Calculated properties

tetragonal Cs5P5Se12 in No. 81, on the r2SCAN+rVV10 structure by HSE06 with spin-orbit coupling -> calculated E_g (direct) 2.37 eV; vs expt.: optical gap 2.17 eV (approximate absorption edge)
Cu2MgSiS4 in Pmn21 by MS2 -> formation enthalpy -0.72 eV/atom
full-Heusler Fe2MnSi by GGA-PBE -> a 5.590 angstrom; vs expt.: a = 5.685 Å (polycrystal, 295 K, X-ray diffraction)
Sr2Co2O5 in Ima2 by B3LYP -> calculated E_g (direct) 2.78 eV
rhombohedral TlBiS2 in No. 166, on the r2SCAN+rVV10 structure by G₀W₀@PBE -> calculated band-gap energy 0.82 eV; vs expt.: band gap 0.4 eV
BaYb2CuO5 in Pnma by PBE+D3 -> calculated band-gap energy 0.00 eV
cubic BaF2 in No. 225 by revTPSS -> C33 89.4 GPa, C44 25.0 GPa, C66 25.0 GPa; vs expt.: C44 25.3 GPa (293 K)
delafossite CoPdO2 in R-3m by optB86b-vdW -> a 2.834 angstrom, c 17.782 angstrom; vs expt.: a = 2.831, c = 17.746 Å (delafossite 3R, hexagonal setting, powder X-ray diffraction)
β-MnB by optB86b-vdW -> magnetization M 0.92 μB/atom; vs expt.: saturation moment per atom 0.96 μB (0 K)
aragonite (CaCO3) by r2SCAN0 -> calculated band-gap energy 7.48 eV
rock-salt EuTe in Fm-3m by GGA-PBE -> Eu spin moment 6.83 μ_B; vs expt.: ordered moment 6.94 μB (NaCl type, for Eu, extrapolated to 0 K)
orthorhombic ZrGeTe4 in No. 36, on the r2SCAN+rVV10 structure by HSE06 hybrid DFT -> calculated band-gap energy 0.74 eV; vs expt.: band gap 0.5 eV (photoresponse onset)